Calculated properties

SnSiS2Se2 (Pm, monoclinic) / hybrid DFT (HSE06) / calculated electronic band gap 0.81 eV
Sb4Se3S3 (P2/m, monoclinic), 2D sheet, N = 2 layers / hybrid DFT (HSE06) / calculated electronic band gap 0.67 eV [experimental value: Sb4Se3S3 (alloy, Pnma): band gap 1.33 eV (nanostructure, optical absorption)]
hexagonal lithium phosphide (11-20) surface, slab thickness = 4.2 Å / PBE+D3 / calculated electronic band gap 0.90 eV
Al2AsSb (11-20) surface (R3m, rhombohedral), slab thickness = 6.3 Å / HSE06@PBE / calculated electronic band gap 0.66 eV
Ti3Ta2NbC6 (100) surface (C2/m, monoclinic), slab thickness = 14.0 Å / DFT (PBEsol) / calculated electronic band gap 0.00 eV
TaSnSe4 (P2/m, monoclinic), 2D sheet, 1-layer / optB86b-vdW / calculated electronic band gap 0.00 eV
WMo3Te3S2Se3 (Pm, monoclinic) / LAK / calculated electronic band gap 0.74 eV
hexagonal germanium dioxide / PBE0@PBE / calculated electronic band gap 6.07 eV [experimental value: band gap 6.6 eV (hexagonal, quartz type)]
AgO (silver(II) oxide) (I4_1/a, tetragonal), (001) surface, slab thickness = 4.6 Å / DFT (PBEsol) / calculated electronic band gap 0.00 eV [experimental value: bulk AgO (P21/c): band gap 1.1 eV (upper end of a quoted experimental range)]
HgZnSe2 (11-20) surface (R3m, rhombohedral), slab thickness = 4.2 Å / DFT (PBE) / calculated electronic band gap 1.65 eV
zinc blende ZnO (110) surface, slab thickness = 9.7 Å / HSE06@PBE / calculated electronic band gap 2.78 eV [experimental value: bulk ZnO (zinc blende, F-43m): band gap 3.27 eV]
Ni3GeSi2 (Pmmn), (001) surface, 14.3 Å film / DFT (PBE) / calculated electronic band gap 0.00 eV
Zn3SeTe2 (11-20) surface (P3m1, trigonal), slab thickness = 4.3 Å / HSE06@PBE / calculated electronic band gap 3.26 eV
TaNO (C2/m) / HSE06@PBE / calculated electronic band gap 3.58 eV [experimental value: band gap 2.03 eV (powder, optical)]
Ba2OS (P3m1), (11-20) surface, 9.2 Å film / HSE06@PBE / calculated electronic band gap 3.08 eV
marcasite-type ruthenium diantimonide (010) surface, slab thickness = 6.7 Å / HSEsol (remark: doubtful: the step to a band edge, which was taken from another method's bands, may not hold here) / calculated electronic band gap 0.26 eV [experimental value: bulk RuSb2 (marcasite, Pnnm): band gap 0.29 eV (single crystal, electrical resistivity)]
HfSSe (P3m1, trigonal), 2D sheet, N = 3 layers / DFT-LDA / calculated electronic band gap 0.38 eV
trigonal lithium niobate (11-20) surface, slab thickness = 10.3 Å / HSE06@PBE / calculated electronic band gap 5.05 eV [experimental value: bulk LiNbO3 (R3c): band gap 4.0 eV (approximate)]
VAlSb (P3_112, trigonal) / AM05 / calculated electronic band gap 0.00 eV
SrCdBr4, 2D sheet / DFT-LDA / calculated electronic band gap 2.96 eV
LiGaO2 (lithium gallate) (Pna2_1, orthorhombic), (100) surface, slab thickness = 13.5 Å / hybrid DFT (HSE06) / calculated electronic band gap 3.61 eV [experimental value: bulk LiGaO2 (Pna21): band gap 5.2 eV]
Al3In3S7 (Pm, monoclinic) / hybrid DFT (HSE06) / calculated electronic band gap 0.00 eV
NbH (niobium monohydride), thin film exposing the (001) face, ca. 8 Å thick / revPBE / calculated electronic band gap 0.00 eV
rutile tin dioxide (100) surface (P4_2/mnm, tetragonal), slab thickness = 7.2 Å / HSE06@PBE / calculated electronic band gap 2.93 eV [experimental value: bulk SnO2 (rutile, P42/mnm): band gap 3.8 eV (powder, UV-vis-NIR diffuse reflectance)]
Al8P4Sb3As (R3m) / SCAN / calculated electronic band gap 0.81 eV
CuAuTe (Cmcm, orthorhombic) / DFT-LDA / calculated electronic band gap 0.00 eV
Ga2AlP3, thin film exposing the (010) face, ~12 Å thick ({110} of the parent cubic lattice), outermost P replaced by Sb / HSE06@PBE / calculated electronic band gap 0.75 eV
In2TeSe (Cm, monoclinic), 2D sheet, 1-layer / HSE06@PBE / calculated electronic band gap 2.07 eV
half-Heusler lithium zinc phosphide (110) surface, slab thickness = 10.2 Å / PBE+D3(BJ) / calculated electronic band gap 1.19 eV [experimental value: bulk LiZnP (F-43m): band gap 2.04 eV (optical measurement at room temperature)]
In3GaTe2Se2 (Cm, monoclinic), 2D sheet, 1-layer / r2SCAN+D4 / calculated electronic band gap 1.59 eV
CsCNS (100) surface (Pnma, orthorhombic), slab thickness = 7.9 Å / PBE0@PBE / calculated electronic band gap 5.80 eV
FeAlGaF9 (P3m1, trigonal) / HSE03 (remark: doubtful: the step to a band edge, which was taken from another method's bands, may not hold here) / calculated electronic band gap 4.96 eV